{"compound": "CoPt2Ni5", "space_group": "I4/mmm", "system": "+1.5% uniaxial strain along [001]", "method": "WC", "D(E) averaged from about 0.2 eV below to about 0.2 eV above EF [states/eV per atom]": 1.355, "degree of spin polarisation around EF [%]": -70.13, "maximum site-projected spin moment [μ_B]": 1.875}
{"compound": "trigonal Ca2PbCl6", "space_group": "P-31c", "method": "PET-OMAD-S+D3(BJ) (machine-learned potential)", "E_form [eV/atom]": -2.09}
{"compound": "monoclinic Mn13Co2", "space_group": "C2/m", "system": "at 2.5 GPa", "method": "r2SCAN meta-GGA", "remark": "doubtful: the cell isn't fully relaxed", "D(E) averaged from about 0.4 eV below to about 0.4 eV above EF [states/eV per atom]": 0.937, "degree of spin polarisation around EF [%]": -37.17, "maximum site-projected spin moment [μ_B]": 3.603}
{"compound": "hexagonal Nb6FeBi2", "space_group": "P-62m", "system": "(11-20) in-plane biaxial strain of -1.5%", "method": "MACE-MPA-0 (machine-learned potential)", "average volume per atom [Å^3/atom]": 18.7}
{"compound": "monoclinic LiH4PCO3", "space_group": "P21/c", "system": "uniaxial [010] strain of -1.2%", "experiment": "unstrained LiH4PCO3 (P21/c): volume 9.95 Å³/atom (85 K, diffraction)", "method": "rVV10", "average volume per atom [Å^3/atom]": 9.8}
{"compound": "Na2BrI", "space_group": "R-3m", "system": "P2/m order with 50% unlike pairs", "method": "HSE12", "calculated band gap [eV]": 4.67}
{"compound": "monoclinic Cr2TaNbC4", "space_group": "P2/m", "method": "MACE-MPA-0 (machine-learned potential)", "E_form [eV/atom]": -0.22}
{"compound": "monoclinic TiMo3As8", "space_group": "Pm", "method": "PET-MAD-S 1.6 (machine-learned potential)", "lowest Γ-point phonon frequency excluding acoustic modes (imaginary reported as negative) [cm-1]": 67.13}
{"compound": "andalusite (Al2SiO5)", "system": "at 4 GPa", "experiment": "Al2SiO5 (andalusite, Pnnm) at ambient pressure: band gap 9.2 eV (300 K, normal-incidence specular reflectance)", "method": "GW (G0W0@HSE06)", "calculated band gap [eV]": 8.32}
{"compound": "tetragonal Nb5Co2", "space_group": "I4/mmm", "method": "WC", "D(E) averaged from about 0.2 eV below to about 0.2 eV above EF [states/eV per atom]": 1.215}
{"compound": "orthorhombic TaRu2Co", "space_group": "Pmm2", "method": "HSE06 hybrid DFT", "E_form [eV/atom]": -0.08}
{"compound": "tetragonal Na2ZnSnSe4", "space_group": "I-42m", "system": "at 4 GPa", "method": "HSE06 hybrid DFT", "electron effective mass m* [m_0]": 0.42}
{"compound": "tetragonal VCo2Pt", "space_group": "P4/mmm", "method": "PBEsol+DMFT", "largest long-lived d-shell local moment in the paramagnetic state [μ_B]": 0.340, "maximum equal-time d-shell moment [μ_B]": 1.896, "ratio of the quasiparticle effective mass to the band mass": 1.619}
{"compound": "rhombohedral Rb2KCu3Sb2", "space_group": "R-3m", "method": "DFT (PBEsol)", "E_form [eV/atom]": -0.14}
{"compound": "cubic Pb2FeNbO6", "space_group": "Fm-3m", "experiment": "PbFe0.5Nb0.5O3 (alloy, rhombohedral perovskite, R3): ordered moment 2.55 μB (polycrystal, for Fe, 4.2 K, neutron diffraction)", "method": "DFT (PBEsol)", "remark": "not the ground state", "D(E) averaged from about 0.2 eV below to about 0.2 eV above EF [states/eV per atom]": 0.200, "degree of spin polarisation around EF [%]": 12.45, "maximum site-projected spin moment [μ_B]": 3.894}
{"compound": "orthorhombic Bi5As4Te", "space_group": "Immm", "system": "at 1 GPa", "method": "r2SCAN meta-GGA", "first-shell Te bond distance (max.) [Å]": 3.271, "volumetric strain [%]": -1.614}